DFT results

Compound & Space group & Case & Theory & Remark & Result & experimental value \\
\hline
PtCu & C2 & -1.2% (100) biaxial strain & DFT-PBEsol & - & mean atomic volume 13.2 Å3/atom & - \\
RbZn$_{4}$As$_{3}$ & P4/mmm & +0.5% (001) biaxial strain & DFT-PBEsol & - & calculated energy gap 0.00 eV & unstrained RbZn4As3 (P4/mmm): band gap 0.58 eV (polycrystal, Arrhenius fit of intrinsic resistivity above 595 K) \\
hcp elemental iron & - & - & DFT-PBEsol & - & mean atomic volume 9.8 Å3/atom & Fe (Im-3m): volume 11.78 Å³/atom (diffraction) \\
ZrNiGe & Pnma & -1% uniaxial strain along [010] & MACE-MPA-0 (machine-learned potential) & - & E$_{strain}$ 0.648 meV per atom; uniaxial tensile stress (negative in compression) -1.317 GPa & - \\
Cs2Cu2HfTe4 & C222 & - & MACE-MPA-0 (machine-learned potential) & without LO-TO splitting & maximum zone-center phonon frequency (no LO-TO splitting) 182 1/cm & - \\
HgZnSSe & R3m & +3% biaxial strain in the (0001) plane & DFT (LDA) & - & E$_{strain}$ 12.49 meV per atom; mean in-plane stress σ$_{∥}$ (positive = tensile) 2.824 GPa & - \\
Sc$_{3}$Ga$_{2}$Al$_{3}$P$_{8}$ & Cmm2 & - & DFT-PBEsol & - & calculated lowest direct bandgap 0.770 eV & - \\
Cd5ZnSe5Te & P3 & - & Stillinger-Weber (force field) & - & mean atomic volume 27.8 Å3/atom & - \\
Mg2HgSe2Te & Cmc21 & - & PET-MAD-S 1.6 (machine-learned potential) & - & bulk modulus B$_{0}$ 43 GPa & - \\
Ta$_{2}$O$_{5}$ (ditantalum pentoxide) & C2/m & - & DFT (r2SCAN) & - & shortest center-to-vertex distance in the Ta coordination polyhedron 1.849 Å; longest Ta bond length in the first coordination shell 2.092 Å & - \\
Ge$_{7}$Si$_{4}$C$_{3}$ & R3m & +2.4% (0001) biaxial strain & DFT (r2SCAN) & - & lattice parameter along the a axis 3.728 Å; c-axis length 62.43 Å; density ρ 4.353 g/cc; mean nearest-neighbor separation 2.144 Å; shortest center-to-vertex distance in the Si coordination polyhedron 1.884 Å; longest Si bond length in the first coordination shell 2.398 Å & - \\
Mn$_{2}$N (dimanganese nitride) & Pbcn & spin-restricted & optPBE-vdW & - & electronic density of states near the Fermi level (within about 0.4 eV) 1.411 states/eV per atom; E − E$_{FM}$ (FM-initialized reference) 102.9 meV per Mn atom & - \\